When In₃Ga₃As₄Sb₂ (#156) is calculated with HSE (remark: doubtful: the step to a band edge, which was taken from another method's bands, may not hold here), the computed bandgap energy is 0.0 eV.

When Mg₄NSbCl₂ (#119) is calculated with AM05, the hole conductivity effective mass (directional harmonic mean) is 0.537 m_0.

We ran DFT-LDA on MnFe2Pt4Ni5 (Pmm2) (-2% biaxial strain in the (100) plane) and found that its magnetic moment per atom is 1.1 Bohr magnetons per atom.

We ran PBE+U on Mn₂ZrTiO₆ (#146) (uniaxial [1-100] strain of +1%) and found that its magnetic moment per atom is 0.0 Bohr magnetons per atom.

When Ga₅P₃As₂ (#160) is calculated with SevenNet-l3i5 (machine-learned potential), the K0 is 66 GPa.

When MgGeO₃ (#155) is calculated with GGA-PBE, the computed bandgap energy is 2.7 eV. As measured, MgGeO3 (Pbca) has an optical gap of 5.68 eV (polycrystal, 295 K, diffuse reflectance).

When GeSi₃ (#160) (uniaxial [0001] strain of +2.4%) is calculated with GGA-PBEsol, the ⟨ε⊥⟩ is -0.392 %.

We ran r²SCAN on Cd₂HgS₃ (#119) (ε_biax = +2% in the (001) plane) (remark: without LO-TO splitting) and found that its top zone-centre optical mode is 273 cm^-1.

When Cr4Mn4Ge7 (I4/mmm) is calculated with GGA-PBE, the formation energy from the elements is 0.1 eV/atom.

We ran GGA-PBE on InAlTe₂ (#166) and found that its lowest Γ-point phonon frequency excluding acoustic modes (imaginary reported as negative) is 49.68 cm^-1.

We ran GGA-PBEsol on HfZr₂TiO₈ (#115) (pressurized to 16 GPa) and found that its volume is 10 A^3/atom.

When a sheet of WSSe (-2% biaxial strain in its plane) is calculated with GFN1-xTB (tight binding), the hole conductivity effective mass (directional harmonic mean) is 0.810 m_0, the strain energy Es is 10.02 meV atom⁻¹ and the average in-plane stress (tensile positive) is -2.790 N/m.

When WSnSe₄ (#31) (lattice fixed to that of WSnS₄) is calculated with r2SCAN+rVV10, the N(E) within ~0.4 eV of EF is 0.429 states/eV per atom.

We ran GGA-PBEsol on Mo3Nb2Cr3N8 (Pm) (remark: not the ground state) and found that its volume is 10 A^3/atom.

When Ga₂AlN₂Sb (#156) is calculated with GGA-PBEsol, the lowest Γ-point phonon frequency excluding acoustic modes (imaginary reported as negative) is 32.31 cm^-1.

We ran r²SCAN on GaSc₅N₆ (#187) and found that its volume is 13 A^3/atom.

When PbZnTe₂ (#166) is calculated with GGA-PBEsol (remark: without LO-TO splitting), the top zone-centre optical mode is 119 cm^-1.

We ran r²SCAN on anti-NiAs-type NbN (ε_biax = +0.5% in the (0001) plane) and found that its volume is 11 A^3/atom. As measured, unstrained NbN (P63/mmc) has a volume of 10.55 Å³/atom (diffraction).

When LiCr₂InF₈ (#97) (ε_biax = +2.4% in the (001) plane) is calculated with GGA-PBE, the magnetic moment per atom is 0.7 Bohr magnetons per atom.

When BaSc₂SnO₆ (#155) (pressurized to 16 GPa) is calculated with PET-OMat-S (machine-learned potential), the volume is 12 A^3/atom.

We ran GGA-PBE on Nb2Mo2CN3 (P2/m) (-2% uniaxial strain along [010]) and found that its volume is 10 A^3/atom.

When TiSi₂O₆ (#5) (ε_biax = -1.5% in the (001) plane) is calculated with rigid-ion Morse (force field) (remark: without LO-TO splitting), the top zone-centre optical mode is 1035 cm^-1.

When rutile SnO2 (P42/mnm) (+1.5% uniaxial strain along [100], other dimensions held) is calculated with rigid-ion Morse (force field), the strain energy Es is 2.525 meV atom⁻¹ and the longitudinal stress in uniaxial tension (+) or compression (−) is 4.431 GPa.

We ran DFT-LDA on CsCl-type RuAl (lattice fixed to that of RuGa) and found that its K0 is 219 GPa. When unstrained RuAl (Pm-3m) is measured, the bulk modulus is 208 GPa.